Computed values

Hg3Zn3Se2S2Te2 in Cm
functional: PET-OMat-S (machine-learned potential)
polycrystalline shear wave velocity: 1.689 km/s
Debye temperature from elastic constants: 186.1 K

La3Au8Al3 in P-1
functional: r2SCAN+rVV10+SOC
average DOS within approximately ±0.4 eV of the Fermi level: 0.473 states/eV per atom

RbCuCl3 in C2/c, neutral V_Cu center (site 1 of 2), 40-atom simulation cell
functional: LDA
remark: doubtful: the moment doesn't fit the electron count, so bands are partly filled on this k-mesh
total spin magnetic moment of the cell: 2.899 μB
maximum local spin moment: 0.397 μB

ordered Ag2Al0.5Ga0.5 in P321
functional: PBEsol
formation energy: -0.10 eV atom⁻¹

Ta2NbC3 in P-3m1
functional: r2SCAN
formation energy: -0.72 eV atom⁻¹

beta-V2O5, Li_V center (4-fold site), 1-in-8 replacement
functional: HSE06+D3(BJ)
remark: doubtful
theoretical largest eigenvalue gap in the neighborhood of the Fermi level: 1.006 eV
experiment: undoped V2O5 (Pmmn): optical gap 2.31 eV (powder, diffuse reflectance)

(110) LuAlSi surface in Cmcm, 14.7 Å slab
functional: r2SCAN
theoretical bandgap: 0.00 eV

Pb5S2I6 in C2/m, sheet, 3 layers
functional: r2SCAN
theoretical bandgap: 2.16 eV
experiment: bulk Pb5S2I6 (C2/m): optical gap 2.0 eV (approximate value, reflection spectra)

CaAuGa in Imm2, (100) surface, 4.5 Å film
functional: PET-OMat-S (machine-learned potential)
surface energy σ: 0.81 J m-2

V2OF4 in C2/c
functional: r2SCAN+rVV10
mean atomic volume: 11.4 Å3/atom

(11-20) Ba2NH surface in P-3m1, 7.7 Å slab
functional: PBEsol
surface energy σ: 0.47 J m-2

Ba2MgO3 in C2/c, (001) surface, 12.5 Å film
functional: HISS
theoretical smallest direct gap: 4.415 eV

FePd4Pt4 in C2/m
functional: r2SCAN
average DOS within approximately ±0.4 eV of the Fermi level: 1.006 states/eV per atom
DOS spin polarization near EF: -15.05 %
maximum local spin moment: 3.486 μB

ordered In0.6Ga0.4P in I-4m2
functional: PET-OMAD-S (machine-learned potential)
bulk elastic modulus: 70 GPa

V5RhPt4 in P4/mmm, Zn substituting for Pt (site 1 of 2), 12.5% Zn
functional: r2SCAN
average DOS within approximately ±0.4 eV of the Fermi level: 0.873 states/eV per atom

SrPdSi in P2_13, Pt_Pd center, 1-in-16 replacement
functional: SevenNet-0 (machine-learned potential)
energy of substitution: -0.70 eV

(100) CsRbOsO4 surface in I-4, 6.6 Å slab
functional: HSE06
valence band maximum below the vacuum level: 4.26 eV

CoNi2Cu2Al5 in P4mm
functional: PBEsol
formation energy: -0.48 eV atom⁻¹

Ti3Sn in Pm-3m, Pt substituting for Ti, 1 in 24
functional: PBEsol
energy of substitution: -0.74 eV

Sn3S2Se4 in C2/m, sheet, 1 layer
functional: r2SCAN+D3(BJ)
cleavage energy Ecl: 0.28 J m-2

Ba2SrFe2SnO9 in P-3m1
functional: PBEsol
stiffness matrix element C13: 85.03 GPa
stiffness matrix element C33: 289.0 GPa
stiffness matrix element C44: 82.57 GPa
highest phonon frequency at q = 0 for the cell used in the calculation: 699.3 1/cm
maximum local spin moment: 3.042 μB
νH: 0.255

(010) Hg2Zn3S4Se surface in Cm, 7.9 Å slab
functional: PBEsol
electron affinity: 4.35 eV

TaRhNiZn in I-4m2
functional: r2SCAN-L
average DOS within approximately ±0.2 eV of the Fermi level: 0.587 states/eV per atom
avg. Fermi velocity vF: 1.614 10⁵ m/s

MnGeO3 in C2/c, (001) surface, 7.7 Å film
functional: PBEsol+DMFT
remark: not the ground state
max. long-lived d moment (PM state): 4.883 μB
maximum equal-time d-shell moment: 4.895 μB

(010) Ti4In surface in Immm, 3.9 Å slab
functional: HSE06
remark: doubtful: it includes the strain energy of another functional's geometry
surface energy σ: 1.76 J m-2

ordered Si1.25Ge1.75N4 in P1, neutral V_N center (site 10 of 16), 28-atom simulation cell
functional: PBEsol
remark: doubtful
total spin magnetic moment of the cell: 0.499 μB
maximum local spin moment: 0.109 μB

HfTaSe2Te2 in Cm, two-dimensional structure, 2 ML
functional: r2SCAN+D3(BJ)
cleavage energy Ecl: 0.44 J m-2

(010) Y2Au surface in Pnma, 14.7 Å slab
functional: HISS
average DOS within approximately ±0.2 eV of the Fermi level: 0.819 states/eV per atom

W5Ag3 in Immm
functional: TM
average DOS within approximately ±0.2 eV of the Fermi level: 0.663 states/eV per atom

RhPtAg in P4/nmm, Cu substituting for Ag, 25% Cu
functional: r2SCAN
average DOS within approximately ±0.4 eV of the Fermi level: 0.894 states/eV per atom

Ag4ZnCdSi2S4Se4 in P1
functional: rSCAN
remark: doubtful: it includes the strain energy of another functional's geometry
formation energy: -0.50 eV atom⁻¹

PtPdV6Si2Ge2 in Pm
functional: SCAN
remark: doubtful: it includes the strain energy of another functional's geometry
formation energy: -0.42 eV atom⁻¹